- LaAg2Zn2, (100) film, about 8 Å thick (on the ordered crystal's own axes), with Cu for the outermost Ag: HSE06 hybrid DFT calculated E_gap 0.00 eV
- InGaWO₆ (#113), substitutional mercury impurity at the gallium site (HgGa), 1 in 4: vdW-DF-cx calculated maximum bandgap in the neighbourhood of the Fermi energy 1.149 eV, calculated energy of the lowest unoccupied state relative to the highest occupied state 0.000 eV
- NiBi₂F₈ (#12): r2SCAN+rVV10 (remark: not the ground state; doubtful) reciprocal of the direction-averaged inverse hole effective mass 7.103 m_0
- LaAu₅Ga₂Sn (#123), neutral tin vacancy (VSn), 36-atom cell: HSE06 hybrid DFT electronic density of states near the Fermi level (within about 0.4 eV) 0.308 states/eV per atom
- Sr₅CaHfO₈ (#71): r2SCAN meta-GGA crystal density 5.134 g/cm³, mean nearest-neighbor separation 2.319 Å, cell parameter a 7.040 Å, lattice parameter b 7.184 Å, lattice parameter c 10.04 Å, mean Sr–neighbor distance (6 nearest neighbors) 2.544 Å
- Hf₄C₂SbAs (#187): HSE06 hybrid DFT calculated E_gap 0.00 eV
- Rh₂CuGe (#225), substitutional iron impurity at the rhodium site (FeRh), 1 in 16: r2SCAN meta-GGA spin polarization near the Fermi level -19.60 %, total spin magnetic moment of the cell 3.055 Bohr magnetons, largest local spin magnetic moment μ_spin 3.039 Bohr magnetons
- Cs2SnF6 (Fm-3m): HSE06 hybrid DFT calculated maximum bandgap in the neighbourhood of the Fermi energy 8.119 eV, calculated energy of the lowest unoccupied state relative to the highest occupied state 8.119 eV, G_VRH 5.09 GPa, Young's modulus (Voigt–Reuss–Hill average) 13.46 GPa, elastic modulus C11 19.93 GPa, elastic modulus C12 8.97 GPa
- Ta₂MoCrN₄(112̄0) slab (#187), 7.1 Å film: HSE06 hybrid DFT calculated E_gap 0.00 eV
- h-YInO₃, substitutional tantalum impurity at the yttrium site (TaY) (site 2 of 2), 1 in 6: HSE06 hybrid DFT (remark: doubtful: the k-mesh, or the interpolation on it, may be too coarse) calculated maximum bandgap in the neighbourhood of the Fermi energy 2.748 eV, total spin magnetic moment of the cell 0.999 Bohr magnetons, largest local spin magnetic moment μ_spin 0.122 Bohr magnetons [experiment: undoped YInO3 (P63cm): band gap = 3.8 eV (powder, diffuse reflectance edge)]
- MoMn₂B₄(100) slab (#71), 4.5 Å film: DFT (PBEsol) mean nearest-neighbor separation 1.932 Å, separation of the film's two opposite outermost atomic planes 3.032 Å, shortest nearest-neighbor distance 1.725 Å
- L12 Ni₃Sn, substitutional ruthenium impurity at the tin site (RuSn), 1 in 8: r2SCAN meta-GGA cell parameter a 3.677 Å, average bond length at the dopant site (12 nearest neighbors) 2.546 Å, per-atom volume change ΔV/V0 -0.951 %